formula	symmetry	method	remark	calculated energy gap [eV]	lab value
monoclinic Rb₃AuO₃	C2/m	PBE	-	1.8	-
CsSm2CuSe4	Cmcm	r2SCAN	4f levels left out	1.1	-
rhombohedral Bi₂SeS₂	R3m	HSE06	-	1.0	-
tetragonal Tl₄BaSBr₄	I4/m	HSE06	-	3.0	-
Co3Fe2F15	C2/c	r2SCAN+U	-	2.5	-
rhombohedral LiSnCl₃	R3c	HSEsol	-	4.5	-
Li2CaHfO4	I-4m2	r2SCAN	-	4.5	-
Cs2TeF6	P-3m1	HSE06	-	5.1	-
cubic Sr₂ScVO₆	Fm3̄m	HSE06	-	2.7	-
tetragonal Rb₂PdH₂	I4/mmm	r2SCAN	-	1.4	-
cubic double perovskite Ba₂ScTaO₆	-	DD-r2SCANH with spin-orbit coupling	-	5.5	band gap = 4.66 eV (powder, diffuse reflectance)
TaOI2	C2/m	r2SCAN+rVV10	-	1.1	-
orthorhombic Cs₂CrSe₂	Immm	HSE06	-	2.8	-
monoclinic Ca₃Mn₂B₁₀	P2/m	r2SCAN	-	0.0	-
rhombohedral KBi(SeO₄)₂	R3̄	HSE06	-	4.8	-
K2LiScF6	R-3m	HSE06	-	9.3	-
orthorhombic perovskite NaTaO₃	Pnma	HSE06	-	4.2	band gap = 4.0 eV (perovskite, powder, diffuse reflectance)
monoclinic Eu₂Pt₂In	C2/c	PBE	-	0.0	-
monoclinic K₂Ti₂O₅	C2/m	an optimally tuned hybrid	-	6.0	-
hexagonal Ca₂PbF₆	P6̄	HSE06	-	5.3	-
rhombohedral KNb₂MoF₆	R3̄m	r2SCAN+U	-	0.0	-
orthorhombic SnICl	Pnma	HSE06	-	3.1	-
rock-salt MgS	Fm-3m	GW (G0W0@r2SCAN)	-	4.9	-
hexagonal IrB₂	P6₃/mmc	r2SCAN	-	0.0	-
cubic V₂O₅	I2₁3	r2SCAN	-	3.3	V2O5 (orthorhombic layered (Pmmn)): optical gap = 2.38 eV (optical reflectance)
orthorhombic RbBaPO₄	Pnma	HSEsol	-	7.0	-
hexagonal NaZnP	P6₃/mmc	DD-r2SCANH with spin-orbit coupling	-	2.2	-
tetragonal RbSr₂Br₄Cl	I4/mcm	HSE06	-	5.9	-
tetragonal Tl₂HgSiTe₄	I4̄2m	HSEsol	-	0.8	-
tetragonal PmAu₄Zn₂	I4/mmm	r2SCAN	4f levels left out	0.0	-
monoclinic CsLiCd₃O₄	Cm	DD-r2SCANH with spin-orbit coupling	-	3.0	-
monoclinic AgAsP₂S₆	Pc	r2SCAN	-	2.0	-